DFT results

SCAN run on (110)-oriented 3C-AlN surface, slab thickness = 6.2 Å finished: calculated minimum vertical band gap = 3.112 eV; vs experiment: AlN (F-43m): smallest direct gap = 5.93 eV (film, spectroscopic ellipsometry)
HSE06@PBE run on (100)-oriented tetragonal ordered Sn0.5Si0.5O2 surface (P-42_1m), slab thickness = 6.8 Å finished: calculated minimum vertical band gap = 3.707 eV
HSE06@PBE run on rhombohedral AuAg3S2 (R32) finished: calculated minimum vertical band gap = 2.476 eV
HSE06@PBE run on hexagonal BN (P-6m2), nanosheet, thickness of 2 layers finished: calculated minimum vertical band gap = 5.978 eV; vs experiment: BN (hexagonal (layered), P63/mmc): smallest direct gap = 6.42 eV (film, 300 K, photocurrent excitation spectroscopy)
GGA-PBE run on (11-20)-oriented trigonal GeSi2 surface (P3m1), d_slab = 7.8 Å, hydrogen termination finished: calculated minimum vertical band gap = 1.263 eV
GGA-PBE run on (11-20)-oriented rhombohedral ordered GaP0.5As0.5 surface (R3m), slab thickness = 3.9 Å finished: calculated minimum vertical band gap = 2.047 eV; vs experiment: GaP0.5As0.5 (alloy, F-43m): smallest direct gap = 2.04 eV (polycrystal, 1e+17 carriers per cm³, 300 K, electroreflectance)
revPBE run on 2H-WTe2 finished: calculated minimum vertical band gap = 1.028 eV
SCAN run on (10-10)-oriented WZ AlAs surface, slab thickness = 6.9 Å finished: calculated minimum vertical band gap = 2.055 eV; vs experiment: bulk AlAs (F-43m): smallest direct gap = 3.02 eV (300 K)